Simulation summary

PBEsol predicts that Ta5NbN6 (P-6) (+2.4% uniaxial strain along [11-20]) has a volume of 11.4 A^3/atom. PBEsol predicts that Pb2NbTaO6 (P4/mmm) has a volume of 13.2 A^3/atom. PBE predicts that Ti4ZnGeC2 (P-6m2) has a volume of 13.7 A^3/atom. PBE gives MgY4ScIr2 (R-3m) a volume of 22.8 A^3/atom. PBEsol predicts that ZnSbS (Pnma, #62) has a volume of 25.0 A^3/atom. LDA gives SnGeTe2 (P4/mmm) a volume of 28.1 A^3/atom. rev-vdW-DF2 predicts that PbCdSe2 (Cm, #8) has a volume of 27.5 A^3/atom. MACE-MPA-0 (machine-learned potential) gives Bi2TiFeO6 (Amm2, #38) (biaxial ε∥ = -1.5%, (001) plane) a volume of 15.7 A^3/atom. MACE-MPA-0 (machine-learned potential) gives VNbCN (R3m, #160) (biaxial ε∥ = -2.4%, (0001) plane) a volume of 9.8 A^3/atom. PBE gives fcc iron (Fm-3m, #225) (remark: not the ground state) a volume of 10.6 A^3/atom. As measured, Fe (Fm-3m) has a volume of 11.89 Å³/atom (diffraction). PET-OMat-S (machine-learned potential) gives Zr6GaSn (P-6m2, #187) a volume of 21.6 A^3/atom. rev-vdW-DF2 gives ScGe2SbTe5 (P3m1, #156) a volume of 29.1 A^3/atom.